First-principles data

DFT (r2SCAN) predicts that a Sc-for-Lu substitution (ScLu) in CsCl-type LuIr (6.25% Sc substitution) has a lattice constant a of 3.336 Å, a mean distance from the doped site to its 8 nearest neighbours of 2.853 Å and a change in volume per atom of -0.575 %.
DFT-PBEsol gives ZnGeN2 (R3m) a lattice constant a of 3.183 Å and a lattice constant c of 15.76 Å.
DFT-PBE gives CsCl-type RhAl a lattice constant a of 3.001 Å. In the lab, it shows a = 2.981 Å (B2).
DFT-PBE gives a Sb-for-Ge substitution (SbGe) (next to 4 Ge) in SnGe (P3m1) (substituted fraction x = 1/12) a lattice constant a of 4.447 Å, a lattice constant c of 10.81 Å, a mean distance from the doped site to its 4 nearest neighbours of 2.779 Å and a change in volume per atom of 2.438 %.
DFT-PBEsol predicts that a Ga-for-Si substitution (GaSi) (next to 1 Mo, 5 Si and 4 W) in W2MoSi6 (Fmmm) (substituted fraction x = 1/18) has a lattice constant a of 4.528 Å, a lattice constant b of 7.864 Å, a lattice constant c of 13.58 Å, a mean distance from the doped site to its 10 nearest neighbours of 2.638 Å and a change in volume per atom of 0.636 %.
rev-vdW-DF2 predicts that WTaSe2Te2 (P3m1) has a lattice constant a of 3.495 Å and a lattice constant c of 13.51 Å.
DFT (r2SCAN) gives Sb substituting for Si in SiGe (P3m1) (1 in 18) a lattice constant a of 3.928 Å, a lattice constant c of 6.506 Å, a mean distance from the doped site to its 4 nearest neighbours of 2.607 Å and a change in volume per atom of 1.986 %.
DFT (r2SCAN) gives a C-for-N substitution (CN) in Li2MnN2 (P-3m1) (12.5% C substitution) a lattice constant a of 3.027 Å, a lattice constant c of 5.290 Å, a mean distance from the doped site to its 6 nearest neighbours of 2.016 Å and a change in volume per atom of 1.526 %.
DFT-PBEsol gives a free-standing 2D crystal of TlGeF3 a lattice constant a of 4.722 Å, a lattice constant b of 5.802 Å and a height between the outermost atoms of 5.206 Å.
r2SCAN+D3(BJ) gives a Sn-for-Ti substitution (SnTi) in α-TiCl3 (R-3) (12.5% Sn substitution) a lattice constant a of 6.177 Å, a lattice constant c of 17.36 Å, a mean distance from the doped site to its 6 nearest neighbours of 2.719 Å and a change in volume per atom of 6.583 %.
DFT (r2SCAN) predicts that PtNiSi2 (Pmn21) has a lattice constant a of 3.496 Å, a lattice constant b of 5.363 Å, a lattice constant c of 5.802 Å, a density of 9.463 g/cm³, a mean distance to the nearest neighbour of 2.348 Å and a shortest distance between two atoms of 2.343 Å.
DFT (r2SCAN) predicts that ZnAl2O4 spinel (Fd-3m) has a lattice constant a of 8.081 Å. Experimentally, it has a = 8.06 Å (spinel).
DFT (r2SCAN) gives Cd2HgSeTe2 (P3m1) a lattice constant a of 4.562 Å, a lattice constant c of 11.10 Å, a density of 6.306 g/cm³, a mean distance to the nearest neighbour of 2.750 Å and a shortest distance between two atoms of 2.651 Å.
DFT-PBEsol predicts that pyrochlore La2Hf2O7 (Fd-3m) has a lattice constant a of 10.69 Å, a density of 8.130 g/cm³, a mean distance to the nearest neighbour of 2.142 Å and a mean distance from Hf to its 6 nearest neighbours of 2.077 Å. Experimentally, La2Hf2O7 (Fd-3m) has a = 10.78 Å (pyrochlore) and a density of 7.84 g/cm³ (pyrochlore).
DFT (r2SCAN) gives GaAl5N6 (P31m) a lattice constant a of 5.400 Å and a lattice constant c of 5.018 Å.
DFT-PBEsol gives an O-for-N substitution (ON) in delta-WN (P-6m2) (25% O-doped, under +0.8% (0001) epitaxial strain) a lattice constant a of 2.866 Å, a lattice constant c of 2.924 Å, a mean distance from the doped site to its 6 nearest neighbours of 2.278 Å and a change in volume per atom of 1.986 %.
DFT-PBEsol predicts that fcc Ru has a lattice constant a of 3.766 Å, a density of 12.56 g/cm³, a mean distance to the nearest neighbour of 2.663 Å and a shortest distance between two atoms of 2.663 Å. In experiments on Ru (hcp, P63/mmc), the density is 12.4 g/cm³ (298 K).
DFT-PBEsol predicts that a N-for-O substitution (NO) (site 5 of 6) in La3YO6 (Cm) (8.33% N substitution) has a lattice constant a of 13.57 Å, a lattice constant b of 3.886 Å, a lattice constant c of 6.618 Å, a mean distance from the doped site to its 4 nearest neighbours of 2.365 Å and a change in volume per atom of 0.712 %.
DFT-PBEsol gives a sheet of WVS4 a lattice constant a of 3.143 Å, a lattice constant b of 5.456 Å and a height between the outermost atoms of 3.044 Å.
DFT-PBE gives an In-for-Si substitution (InSi) in full-Heusler Co2FeSi (substituted fraction x = 1/8) a lattice constant a of 5.669 Å, a mean distance from the doped site to its 8 nearest neighbours of 2.566 Å and a change in volume per atom of 2.628 %.
DFT (r2SCAN) predicts that Ti3AlC (Pm-3m) has a lattice constant a of 4.171 Å. As measured, Ti3AlC (Pm-3m) has a = 4.15 Å (ordered fcc).
DFT (r2SCAN) gives reidite (ZrSiO4) (I41/a) a lattice constant a of 4.742 Å and a lattice constant c of 10.53 Å. When it is measured, a = 4.738, c = 10.506 Å.
DFT-PBEsol predicts that a Cl-for-Se substitution (ClSe) in wurtzite ZnSe (P63mc) (substituted fraction x = 1/18) has a lattice constant a of 3.994 Å, a lattice constant c of 6.509 Å, a mean distance from the doped site to its 4 nearest neighbours of 2.551 Å and a change in volume per atom of 0.783 %.
DFT-PBEsol gives a Ge-for-Si substitution (GeSi) in CoNiSi4 (P4/mmm) (25% Ge substitution) a lattice constant a of 3.833 Å, a lattice constant c of 5.388 Å, a mean distance from the doped site to its 10 nearest neighbours of 2.571 Å and a change in volume per atom of 4.319 %.
DFT-PBEsol gives Ga substituting for Cd (site 2 of 2) in CdZn2O3 (P3m1) (1 in 6) a lattice constant a of 3.294 Å, a lattice constant c of 16.49 Å, a mean distance from the doped site to its 4 nearest neighbours of 1.861 Å and a change in volume per atom of -1.959 %.
PBE+D3(BJ) predicts that an As-for-Te substitution (AsTe) in TaTe2 (P63/mmc) (substituted fraction x = 1/16) (remark: doubtful: the cells may differ in a second way, such as a distortion that only some of them made, so their differences needn't come from the stated change) has a lattice constant a of 3.631 Å, a lattice constant c of 12.97 Å and a change in volume per atom of -1.450 %.
DFT (r2SCAN) predicts that ScAlN2 (Pna21) has a lattice constant a of 5.757 Å, a lattice constant b of 6.757 Å and a lattice constant c of 4.986 Å.
DFT (r2SCAN) gives β-tin Si a lattice constant a of 4.791 Å and a lattice constant c of 2.661 Å.
PBE+D3(BJ) gives InGa3TeSe3 (P3m1) a lattice constant a of 3.904 Å and a lattice constant c of 16.38 Å.
PBE+D3(BJ) gives Sb substituting for Se (site 2 of 4) in Pt5S2Se8 (P-3m1) (3.12% Sb) a lattice constant a of 3.739 Å, a lattice constant c of 23.93 Å, a mean distance from the doped site to its 3 nearest neighbours of 2.639 Å and a change in volume per atom of 0.646 %.
DFT (r2SCAN) gives Cd2Zn3S4Se (R3m) a lattice constant a of 3.973 Å and a lattice constant c of 49.26 Å.
DFT-PBE predicts that MnP-type PdGe (Pnma) has a lattice constant a of 5.876 Å, a lattice constant b of 3.558 Å, a lattice constant c of 6.347 Å, a density of 8.963 g/cm³, a mean distance to the nearest neighbour of 2.522 Å and a shortest distance between two atoms of 2.522 Å. Experiment gives PdGe (Pnma) a = 5.8, b = 3.5 Å (powder, X-ray diffraction, on the paper's own axes).